Simulation summary

BaY₂NiO₅ (space group Immm, orthorhombic)
functional: HSE06 hybrid DFT
calculated bandgap: 3.62 eV
observed: band gap = 2.3 eV (photoemission and inverse photoemission)